Simulation summary

| crystal | symmetry | system | observed | method | volume [A^3/atom] |
|---|---|---|---|---|---|
| Ni2 Rh1 Sc1 | P4/mmm | - | - | GAM | 14.0 |
| K1 O3 Sn1 | P4mm | - | - | r²SCAN | 16.5 |
| As2 Ga5 P2 Sb1 | R3m | - | - | PBEsol | 22.7 |
| C1 Ge2 Si1 | P-4m2 | - | - | GFN1-xTB (tight binding) | 18.0 |
| Al1 Pt2 | I4/mmm | - | - | r²SCAN | 14.6 |
| barium digermanate | P-1 | - | - | PBEsol | 12.4 |
| Ac4 S1 Se3 Te2 | Cm | uniaxial strain ε = +1% along [010] | - | PET-MAD-S 1.6 (machine-learned potential) | 35.7 |
| yttrium disilicide | C2/m | - | YSi2 (P6/mmm): volume = 17.71 Å³/atom (diffraction) | r²SCAN | 22.0 |